1. Cu3TeSe [Pmm2], 3 + 3 superlattice: PET-OMat-S (machine-learned potential) V/N 18.3 Å3/atom
2. orthorhombic K₂PtSeS [Pmmm], m/n superlattice, m = 1, n = 1: PET-MAD-S 1.6 (machine-learned potential) V/N 25.7 Å3/atom
3. tetragonal NiAgCu₂ [I4/mmm]: EAM (force field) V/N 13.3 Å3/atom
4. tetragonal Zn₂GeSe₄ [I4̄2m]: PET-MAD-S 1.6+D3(BJ) (machine-learned potential) V/N 24.0 Å3/atom
5. tetragonal Rb₂SnCdI₆ [P4/m]: PET-OMat-S (machine-learned potential) V/N 44.7 Å3/atom
6. Au3CuSb4 [P2/m]: DFT-r2SCAN V/N 22.6 Å3/atom
7. hexagonal WMoS₄ [P6̄m2]: GFN1-xTB (tight binding) (remark: doubtful: it relaxed to a cell whose proportions differ from the given one's by over 8%) V/N 17.3 Å3/atom
8. monoclinic Mg₂Zn₂S₂SeTe [Pm], m/n superlattice, m = 1, n = 1: PET-MAD-S 1.6 (machine-learned potential) V/N 24.2 Å3/atom
9. hexagonal LuAuGe [P6₃mc]: DFT (LDA) V/N 19.0 Å3/atom; vs experiment: volume 19.68 Å³/atom (diffraction)
10. TaN [I41md]: DFT-PBE V/N 10.9 Å3/atom; vs experiment: TaN (P6/mmm): volume 11.28 Å³/atom (diffraction)
11. Hf2Zr2NbVN6 [P3m1], 1 + 1 superlattice: PET-OMat-S (machine-learned potential) (remark: not the ground state) V/N 11.3 Å3/atom
12. tetragonal Cu₂In₅Sn [P4mm]: PET-MAD-S 1.6 (machine-learned potential) V/N 21.7 Å3/atom